Simulation summary

Task: estimate the DFT-PBEsol result for Hf3IrPdIn3 (space group P-6) (+2% biaxial strain in the (11-20) plane, other dimensions held) (remark: doubtful).
Answer: E(ε) − E(0) 13.31 meV per atom

Task: estimate the DFT-r2SCAN result for ordered Cd<sub>0.25</sub>Zn<sub>0.75</sub>Se<sub>0.5</sub>Te<sub>0.5</sub> (space group Pmm2, No. 25).
Answer: Θ<sub>D</sub> (elastic) 227.6 K

Task: estimate the rVV10 result for ordered Pb<sub>2</sub>CdO<sub>2</sub>Br<sub>0.5</sub>Cl<sub>1.5</sub> (space group P1, No. 1) ((010) biaxial strain, ε = +1.5%).
Answer: orientationally averaged effective hole mass (harmonic average) 1.433 m_0, E(ε) − E(0) 2.348 meV per atom and half-trace of the in-plane stress tensor (compression negative) 1.119 GPa

Q: What does DD-RSH-CAM give for C<sub>8</sub>H<sub>10</sub>ClN<sub>3</sub>O (space group P-1, No. 2) (at p = 1 GPa)?
A: The computed electronic band gap is 5.14 eV.

Q: What does DFT-PBEsol give for CuAg<sub>6</sub> (space group C2/m, No. 12)?
A: The atomic volume is 15.9 Å³/atom.

Q: What does DFT-HSE06 give for HgSn<sub>2</sub>Pb<sub>2</sub>S<sub>5</sub> (space group Cm, No. 8) (Cm chemical order, 50% hetero-pairs) (remark: doubtful: it includes the strain energy of another functional's geometry)?
A: The relative energy taking the Cm atomic ordering with 14% unlike-species pairs as zero is -2.758 meV per atom.

Task: estimate the DFT (LDA) result for B<sub>7</sub>AlAs<sub>2</sub>Sb<sub>6</sub> (space group Pm, No. 6) (remark: doubtful: it includes the strain energy of another functional's geometry).
Answer: formation energy 0.36 eV/atom

Q: What does GFN1-xTB (tight binding) give for Ti2Se3 (space group R-3m) (+2% uniaxial strain along [11-20])?
A: The atomic volume is 20.2 Å³/atom.

Q: What does DFT-HSE06 give for CaMg (space group Pm-3m)?
A: The incompressibility is 25 GPa.

Task: estimate the DFT-PBEsol result for GeSb<sub>2</sub>Se<sub>2</sub>Te<sub>2</sub> (space group R-3m, No. 166).
Answer: atomic volume 26.0 Å³/atom

Q: What does DFT-PBEsol give for Cs4RbAuO2Se (space group P4/mmm) (remark: doubtful)?
A: The orientationally averaged effective hole mass (harmonic average) is 1.580 m_0.

Q: What does DFT-r2SCAN give for ilmenite-type MgGeO3 (space group R-3) (+1% uniaxial strain along [0001])?
A: The atomic volume is 9.8 Å³/atom.
When unstrained MgGeO3 (R-3) is measured, the volume is 9.67 Å³/atom (diffraction).